## Ti2GeSi3 [P2/c]
GGA-PBEsol results
average volume per atom: 14 Å³/atom

## Ag2In2SeS3 [C2]
SevenNet-0 (machine-learned potential) results
average volume per atom: 26 Å³/atom

## MgCd2TeS2 [Cc]
PET-MAD-S 1.6 (machine-learned potential) results
average volume per atom: 27 Å³/atom

## rock-salt RbH
GGA-PBEsol results
average volume per atom: 26 Å³/atom
experiment: volume 27.50 Å³/atom (diffraction)

## HfTa2NbO8 [Imm2]
PET-MAD-S 1.6 (machine-learned potential) results
average volume per atom: 12 Å³/atom

## SnSi3O8 [C2/m]
GGA-PBE results
average volume per atom: 9 Å³/atom

## YRh2Ge2 [I4/mmm]
PET-OMat-S (machine-learned potential) results
average volume per atom: 18 Å³/atom
experiment: volume 17.18 Å³/atom (diffraction)

## Ge2SSe [Pmc21]
rev-vdW-DF2 results
average volume per atom: 22 Å³/atom

## rhombohedral BN
DFT-LDA results
average volume per atom: 9 Å³/atom
experiment: BN (F-43m): volume 5.91 Å³/atom (diffraction)

## Ta3Nb3C4P2 [R32]
GGA-PBE results
average volume per atom: 15 Å³/atom

## LaRu2P2 [I4/mmm]
GGA-PBEsol results
average volume per atom: 17 Å³/atom

## CdHgSSe [P3m1]
PET-OMAD-S (machine-learned potential) results
average volume per atom: 27 Å³/atom

## MgSiO3 [C2/m]
GGA-PBE results
average volume per atom: 10 Å³/atom
experiment: MgSiO3 (Pbca): volume 10.41 Å³/atom (diffraction)

## Ni4TiSiO8 [F-43m]
rigid-ion Morse (force field) results
average volume per atom: 10 Å³/atom

## In3AlN4 [P3m1]
GFN1-xTB (tight binding) results
average volume per atom: 16 Å³/atom

## PbSb2O6 [P-31m]
CHGNet 0.3.0 (machine-learned potential) results
average volume per atom: 15 Å³/atom
experiment: volume 14.49 Å³/atom (diffraction)